Calculated properties

| compound | space group | system | theory | result | lab value |
|---|---|---|---|---|---|
| TaNb3PN3 | Pm | - | r2SCAN | lattice parameter along the a axis 5.299 Å; b 3.052 Å; c 5.992 Å | - |
| Hf5Zr | P-6m2 | W substituting for Hf (site 2 of 3), 1 in 20 | PBEsol | lattice parameter along the a axis 3.141 Å; c 15.05 Å; ⟨dNN⟩ (dopant site, 12-fold coordination) 3.082 Å; relative change in volume per atom -1.446 % | - |
| PtPdTe4 | P21/c | - | PBEsol | lattice parameter along the a axis 6.597 Å; b 6.587 Å; c 6.567 Å; mass per unit volume 9.449 g/cm^3; mean nearest-neighbour distance 2.705 Å; conventional unit cell angle β 90.84 deg | - |
| SnSi4C5 | P3m1 | Nb substituting for Sn, 1 in 4 | PBE | lattice parameter along the a axis 3.165 Å; c 13.26 Å; ⟨dNN⟩ (dopant site, 4-fold coordination) 2.055 Å; relative change in volume per atom -0.991 % | - |
| C14 Laves phase TiFe2 | P6_3/mmc, No. 194 | - | LDA | lattice parameter along the a axis 4.587 Å; c 7.553 Å | a = 4.793, c = 7.81 Å (powder, energy-dispersive XRD at zero pressure) |
| hexagonal Hf2S | P6_3/mmc, No. 194 | substitutional Ta impurity at the Hf site, site fraction 1/16 | PBE | lattice parameter along the a axis 3.366 Å; c 11.78 Å; ⟨dNN⟩ (dopant site, 3-fold coordination) 2.569 Å; relative change in volume per atom -1.061 % | - |
| monoclinic Mg2Zn3O5 | Cm, No. 8 | - | PBE | lattice parameter along the a axis 10.80 Å; b 3.275 Å; c 7.993 Å | - |
| rhombohedral graphite (C) | R-3m, No. 166 | substitutional B, 3.12% B substitution | rev-vdW-DF2 | lattice parameter along the a axis 2.478 Å; c 9.882 Å; ⟨dNN⟩ (dopant site, 3-fold coordination) 1.492 Å; relative change in volume per atom 0.677 % | - |
| BAs | I-4m2 | C substituting for B, under -0.8% of biaxial strain in the (001) plane, 12.5% C | PBE | lattice parameter along the a axis 3.381 Å; c 4.820 Å; ⟨dNN⟩ (dopant site, 4-fold coordination) 2.097 Å; relative change in volume per atom -0.291 % | - |
| Al2MnCu | P4/mmm | - | PBEsol | lattice parameter along the a axis 2.798 Å; c 6.510 Å; mass per unit volume 5.620 g/cm^3; mean nearest-neighbour distance 2.557 Å; minimum nearest-neighbour distance 2.552 Å | - |
| rhombohedral BaHg | R-3m, No. 166 | - | PBEsol | lattice parameter along the a axis 5.779 Å; c 7.087 Å; mean nearest-neighbour distance 3.539 Å; mean interatomic distance between barium and its 8 nearest neighbouring atoms 3.540 Å | - |
| GeSi5N8 | Pm | S substituting for N (site 6 of 8), 1 in 16 | PBEsol | lattice parameter along the a axis 7.833 Å; b 2.980 Å; c 7.926 Å; ⟨dNN⟩ (dopant site, 3-fold coordination) 2.151 Å; relative change in volume per atom 4.645 % | - |